First-principles data

According to vdW-DF-C09, As$_\text{C}$ in orthorhombic CN in Pnnm, No. 58 (substituted fraction x = 1/16) (remark: doubtful: it includes the strain energy of another functional's geometry) has a substitution energy of 7.52 eV.
According to r²SCAN, neutral V$_\text{Mo}$ (next to 1 Mo and 7 Nb) in trigonal Nb$_{4}$Mo$_{5}$ in P$\bar{3}$m1, No. 164 (36-site supercell) has a mean outward shift of the defect site's first shell of neighbours of -0.050 Å and a largest shift of a host atom of 0.075 Å.
According to r²SCAN, the (100) surface of ZrCoPt2 in I4/mmm (3.9 Å film) has a surface energy of 2.25 J/m2.
At the PET-OMat-S (machine-learned potential) level, Ca4Ir4Ru3Au in P2/m shows a bulk modulus of 137 GPa.
According to r²SCAN, Cd$_\text{In}$ (12-fold site) in tetragonal YAgIn$_{5}$ in P4/mmm, No. 123 (substituted fraction x = 1/20) has a substitution energy of -0.04 eV.
At the r2SCAN+rVV10 level, the (0001) surface plane of hexagonal CrPt$_{3}$ in P6$_{3}$/mmc, No. 194 (slab thickness = 4.5 Å) shows a surface energy of 2.10 J/m2.
According to GGA-PBEsol, the (100) surface plane of orthorhombic MoMn$_{2}$B$_{4}$ in Immm, No. 71 (slab thickness = 4.5 Å) has a surface energy of 3.51 J/m2.
According to BLYP, the (001) surface plane of tetragonal Ti$_{4}$In$_{2}$C in I4$_{1}$/amd, No. 141 (slab thickness = 6.4 Å) (remark: doubtful: the run may have ended in a false, metastable or unconverged electronic or spin state) has a work function of 3.78 eV.
According to GGA-PBEsol, Fe2CoCuN in P4/mmm has a lattice constant a of 3.685 Å and a lattice constant c of 3.682 Å.
According to HISS, the (100) surface plane of tetragonal Ir$_{8}$Co in I4/mmm, No. 139 (slab thickness = 4.0 Å) (remark: doubtful) has a work function of 4.39 eV.
At the r²SCAN level, tetragonal Ba$_{2}$ThS$_{6}$ in P4$_{2}$/nmc, No. 137 shows a volume of 27.4 Å³/atom. In experiments on it, the volume is 26.68 Å³/atom (100 K, diffraction).
At the TM level, a two-dimensional crystal of orthorhombic BiSbTe$_{3}$ in Pmn2$_{1}$, No. 31 (number of layers: 2) shows an electron effective mass of 0.14 m_e.
At the HSE12s level, the (10$\bar{1}$0) surface plane of hexagonal ZrCu$_{2}$Sn in P6$_{3}$/mmc, No. 194 (slab thickness = 3.7 Å) (remark: doubtful: it includes the strain energy of another functional's geometry) shows a surface energy of 1.60 J/m2.
According to GGA-PBEsol, the (010) surface plane of orthorhombic Cu$_{2}$SiS$_{2}$Se in Imm2, No. 44 (slab thickness = 11.0 Å) has an ionization potential of 4.57 eV.
At the r2SCAN+rVV10 level, neutral V$_\text{O}$ (site 3 of 4) in monoclinic MgCrP$_{2}$O$_{7}$ in C2, No. 5 (vs. pure elements, 33 atoms/cell) shows a formation energy of 4.65 eV.
According to PBEsol+U, Pt$_\text{V}$ in monoclinic Ca$_{3}$V$_{2}$O$_{8}$ in C2/m, No. 12 (substituted fraction x = 1/8) has a net spin moment of the cell of 3 μB and a largest spin moment on one atom of 1.144 μB.